When ScFeGe in I4/mmm (spins alternating (001) planes) is calculated with AM05, the net spin moment is 0.00 Bohr magnetons per atom.

We ran hybrid DFT (HSE06) on the rhodium copper fluoride RhCuF6 in C2/m (C2/m-ordered, unlike-pair fraction 33%) (remark: doubtful: it includes the strain energy of another functional's geometry) and found that its formation energy is -1.60 eV atom⁻¹.

We ran hybrid DFT (HSE06) on GaBPAs in Pmm2 and found that its formation energy is -0.16 eV atom⁻¹.

When intermetallic Ta4CoFe3 in P4/mmm is calculated with PET-OMat-S (machine-learned potential), the elastic constant C44 is 64.88 GPa, the Poisson's ratio (Voigt–Reuss–Hill average) is 0.365, the longitudinal acoustic velocity (polycrystalline average) is 4.612 km s⁻¹, the aggregate shear-wave velocity V_S is 2.129 km s⁻¹ and the θ_D from the mean sound velocity is 293.4 K.

When the lithium strontium silver phosphide LiSr2AgP2 in P-6m2 (in the LiBa2AgP2 lattice) is calculated with DFT (r2SCAN), the Hill shear modulus is 25.94 GPa, the isotropic Young's modulus in the Voigt–Reuss–Hill (VRH) scheme is 60.66 GPa, the elastic constant C11 is 81.11 GPa, the elastic constant C12 is 22.01 GPa and the elastic constant C13 is 4.78 GPa.

We ran DFT-PBEsol on intermetallic NiPtCu12 in P-1 and found that its mean density of states in a window of roughly ±0.4 eV centred on E_F is 0.432 states/eV per atom.

When intermetallic LaMnAl6 in P4/mmm is calculated with DFT-PBEsol, the crystallographic density D_x is 3.891 g/cc, the average distance from each atom to its closest neighbor is 2.607 Å, the lattice parameter a is 4.216 Å, the c-axis length is 8.541 Å and the La-site bond length averaged over the 16 nearest neighbours is 3.397 Å.

We ran rev-vdW-DF2 on Sn2NbSe3Te3 in P3m1 and found that its volume is 27.2 Å³ per atom.

We ran HISS on W4AuGeC2 in P-6m2 (in the Cr4AuGeC2 lattice) and found that its mean density of states in a window of roughly ±0.2 eV centred on E_F is 0.433 states/eV per atom.

When the iridium aluminum bismuth oxide IrAl2BiO8 in Cmmm is calculated with DFT-PBEsol (remark: doubtful), the volume is 10.6 Å³ per atom.

We ran WC on the magnesium mercury zinc selenide MgHg2ZnSe4 in R3m and found that its calculated smallest valence-to-conduction band gap at the same k-point is 0.225 eV.

When the lanthanum silver selenide LaAg5Se4 in C2/m (in the LaAg5S4 lattice) is calculated with DFT (r2SCAN), the calculated smallest valence-to-conduction band gap at the same k-point is 0.230 eV.

We ran RPA@r2SCAN on the tungsten molybdenum nitride W3MoN4 in Pmm2 and found that its energy relative to the ordered Imm2 structure is -3.844 meV per atom.

We ran DFT (r2SCAN) on Pd5SnGa in P4/mmm and found that its volume is 16.2 Å³ per atom.

When C12H14N4O6Zn in P-1 (at 1 gigapascals) is calculated with HSE06+D3(BJ), the volume is 9.0 Å³ per atom. Experiment gives C12H14N4O6Zn (P-1) at ambient pressure a volume of 10.34 Å³/atom (273 K, diffraction).

We ran DFT (r2SCAN) on Zn2GeO4 in R-3 (-3% uniaxial strain along [0001], other dimensions held) and found that its lowest ω_opt(Γ) (< 0 if imaginary) is 59.82 cm^-1.